DFT results

Compound, Space group, System, Method, Volume [Å³ per atom], measured
Ba4Hf3SnO12, "P4/mmm, #123", -, DFT-LDA, 13.9, -
V3Co, Pm-3n, -, HSE06 hybrid DFT, 12.1, -
Ca3Se2Te, P-3m1, at 1 GPa, HSE06 hybrid DFT, 27.7, -
TiNbSe4, "P2/m, #10", -, HSE06+D3(BJ), 20.0, -
Sc2ZrGa, "Pmmm, #47", -, GGA-PBEsol, 20.2, -
NiTa, "P4/nmm, #129", -, HSE06 hybrid DFT, 14.2, -
RhCu4Al5, P4/m, -, LAK, 13.3, -
AgNbO3, "P4mm, #99", -, DFT-LDA, 12.0, "AgNbO3 (Pbcm): volume 12.15 Å³/atom (292 K, diffraction)"